DFT results

trigonal Ga3Al3PAs5 [P3m1, trigonal]
functional: PET-OMat-S (machine-learned potential)
lowest optical phonon at the zone centre (negative if imaginary): 40.50 cm⁻¹

hexagonal lithium iodide [P63mc, hexagonal]
functional: PET-MAD-S 1.6 (machine-learned potential)
lowest optical phonon at the zone centre (negative if imaginary): 31.10 cm⁻¹

cubic lanthanum disilicide [P4132, cubic]
functional: PBEsol
lowest optical phonon at the zone centre (negative if imaginary): 57.57 cm⁻¹

monoclinic zinc tungstate [P2/c, monoclinic], +0.75% uniaxial strain along [100]
functional: PBEsol
lowest optical phonon at the zone centre (negative if imaginary): 90.40 cm⁻¹
mean electronic relative permittivity: 5.447
long-wavelength refractive index (mean over directions): 2.334
measured: unstrained ZnWO4 (P2/c): refractive index = 2.2

hexagonal MoSSe [P-6m2, hexagonal], +1% uniaxial strain along [0001]
functional: PBE+D3(BJ)
lowest optical phonon at the zone centre (negative if imaginary): 31.76 cm⁻¹

cubic ordered Cs0.5K0.5 [Pm-3m, cubic], -3% biaxial strain in the (001) plane, other dimensions held
functional: PET-OMat-S (machine-learned potential)
lowest optical phonon at the zone centre (negative if imaginary): 62.32 cm⁻¹

B2 MgLa [Pm-3m], -3% biaxial strain in the (001) plane
functional: PBE
lowest optical phonon at the zone centre (negative if imaginary): 198.3 cm⁻¹

cubic Ta6AlSb [Pm-3, cubic]
functional: PET-OMAD-S (machine-learned potential)
lowest optical phonon at the zone centre (negative if imaginary): 93.39 cm⁻¹

cubic cadmium fluoride, on the lattice of CaF2
functional: r2SCAN
lowest optical phonon at the zone centre (negative if imaginary): 205.6 cm⁻¹
mean electronic relative permittivity: 2.646
long-wavelength refractive index (mean over directions): 1.627
birefringence (extraordinary less ordinary index): 0.000
measured: unstrained CdF2 (Fm-3m): electronic permittivity = 2.4, refractive index = 1.56 (at 589 nm, 298 K)

tetragonal ditantalum silicide [I4/mcm, tetragonal]
functional: r2SCAN
lowest optical phonon at the zone centre (negative if imaginary): 109.5 cm⁻¹

Ga4P3As [Amm2], at 1.5 GPa
functional: r2SCAN
lowest optical phonon at the zone centre (negative if imaginary): 71.33 cm⁻¹
mean electronic relative permittivity: 9.703
long-wavelength refractive index (mean over directions): 3.115

tetragonal ordered Zr0.5Ti0.5O2 [I-4m2, tetragonal], +2% biaxial strain in the (001) plane, other dimensions held
functional: PBEsol
lowest optical phonon at the zone centre (negative if imaginary): -222.7 cm⁻¹
mean electronic relative permittivity: 5.660